First-principles data

[r2SCAN] RbFeGaF6 (space group No. 149), +3.6% shear strain between [0001] and [1-100] (remark: doubtful: the cells may differ in a second way, such as a distortion that only some of them made, so their differences needn't come from the stated change): E_strained − E_unstrained = 0.207 meV/atom
[MACE-MPA-0 (machine-learned potential)] In5GaSb6 (space group No. 21): volume per atom = 35 Å3/atom
[MACE-MPA-0 (machine-learned potential)] La4VP2Se (space group No. 10) (remark: not the ground state): frequency of the lowest Γ-point optical mode (negative values denote imaginary frequencies) = 17.40 cm⁻¹
[r2SCAN] Sr2TiNbO6 (space group Fm-3m): ΔH_f = -3.3 eV/atom
[PET-OMat-S (machine-learned potential)] Ti2MnPd2CoAl2 (space group P-4m2): isotropic shear modulus μ (Hill approximation) = 62.14 GPa, VRH-averaged elastic modulus E = 164.8 GPa, single-crystal elastic constant C11 = 255.0 GPa, single-crystal elastic constant C12 = 85.11 GPa, single-crystal elastic constant C13 = 132.7 GPa, single-crystal elastic constant C33 = 209.1 GPa
[HSE12s+SOC] ordered Hf0.5Zr0.5Ni2 (space group No. 216): calculated band gap = 0.0 eV
[r2SCAN] SiCoGe (space group Pnma), +1% uniaxial strain along [010]: volume per atom = 14 Å3/atom
[HSE06] ordered MnP0.25As0.75 (space group No. 6), +2.4% uniaxial strain along [001]: electronic density of states near the Fermi level (within about 0.2 eV) = 0.389 states/eV per atom, degree of spin polarisation around E_F = -18.19 %, maximum site-projected spin moment = 3.264 μ_B
[MACE-MPA-0 (machine-learned potential)] V6GaIr (space group No. 200): volume per atom = 14 Å3/atom
[mBEEF] gamma-MnS (space group P63mc), at 2 GPa (remark: not the ground state): net spin moment = 2.5 μB/atom
[PBEsol] Ag2Mo2O7 (silver dimolybdate) (space group No. 2): volume per atom = 13 Å3/atom; vs measured: volume 13.36 Å³/atom (diffraction)
[r2SCAN] Sr2CaGa2P4 (space group No. 1), +1.5% uniaxial strain along [100]: cell parameter a = 6.691 Å, unit-cell edge length b = 8.178 Å, c-axis length = 8.226 Å, ρ = 3.640 g/cm^3, ⟨d_NN⟩ = 2.579 Å, shortest Ga–X distance (X in the first shell) = 2.368 Å
[PBEsol] Pd10CdGaAs2 (space group No. 47): ΔH_f = -0.4 eV/atom
[r2SCAN] Ag3Cd2BiO6 (space group No. 12): electronic density of states near the Fermi level (within about 0.4 eV) = 0.192 states/eV per atom, isotropic shear modulus μ (Hill approximation) = 21.32 GPa, VRH-averaged elastic modulus E = 59.85 GPa, Poisson's ratio (Voigt–Reuss–Hill average) = 0.403, longitudinal acoustic velocity (polycrystalline average) = 4.182 km s⁻¹, polycrystalline transverse sound velocity = 1.684 km s⁻¹
[LDA] K2TiN2 (space group P-3m1): incompressibility = 41 GPa
[r²SCAN+D3(BJ)] WMo2Se6 (space group P-6m2), -1.5% biaxial strain in the (0001) plane: volume per atom = 21 Å3/atom
[r2SCAN] Ba4Sr3MgGe4 (space group Pm): electron effective mass m* = 0.21 m₀
[r2SCAN] Pd4Ag5 (space group C2/m), +1.5% biaxial strain in the (001) plane: longest Ag–neighbour distance in the first coordination sphere = 2.891 Å, strain perpendicular to the (001) plane = -1.802 %
[HSE06] ordered HgGa1.5Al0.5In (space group No. 71): ΔH_f = 0.1 eV/atom
[PBEsol] Ca2ScO3F (space group No. 129) (remark: doubtful): reciprocal of the direction-averaged inverse hole effective mass = 1.709 m₀
[SG4] Ni3ZnAl2 (space group No. 123): calculated band gap = 0.0 eV
[TPSS] V3GaC (space group No. 221): volume per atom = 12 Å3/atom
[r2SCAN] Nb8Ti (space group No. 139), -3.6% biaxial strain in the (100) plane: electronic density of states near the Fermi level (within about 0.2 eV) = 1.435 states/eV per atom, E_strained − E_unstrained = 36.36 meV/atom, mean biaxial stress (tension positive) = -9.165 GPa
[rMS-RPBEl] TaNb2Co2Al7 (space group No. 8), +1.5% uniaxial strain along [010]: calculated band gap = 0.0 eV
[PBEsol] Tl2PBi (space group I-42d): volume per atom = 33 Å3/atom
[rMS-RPBEl] ScMnPd4 (space group F-43m): volume per atom = 17 Å3/atom
[HSE06] TiSi3O8 (space group No. 65): calculated band gap = 3.6 eV
[HSE06] SrHfSe3 (space group Amm2): energy at which optical absorption first reaches 10 per micrometre = 2.034 eV, optical reflectance for 589 nm light = 31.98 %, index of refraction at 589 nm = 3.496, Im(ñ) at 589 nm = 0.587, index of refraction at 193 nm = 1.838, Im(ñ) at 193 nm = 1.356
[r2SCAN] CaLiGa3 (space group I-4m2), -3% uniaxial strain along [100]: volume per atom = 19 Å3/atom
[MACE-MPA-0 (machine-learned potential)] MnFe6 (space group No. 12) (remark: not the ground state): incompressibility = 72 GPa
[DD-RSH-CAM] C4O2Se4 (space group No. 14), +1.5% biaxial strain in the (010) plane, other dimensions held: calculated band gap = 4.7 eV
[HSE06] Lu2Si2S7 (space group No. 12): mean distance between the S site and its first-shell neighbors = 2.112 Å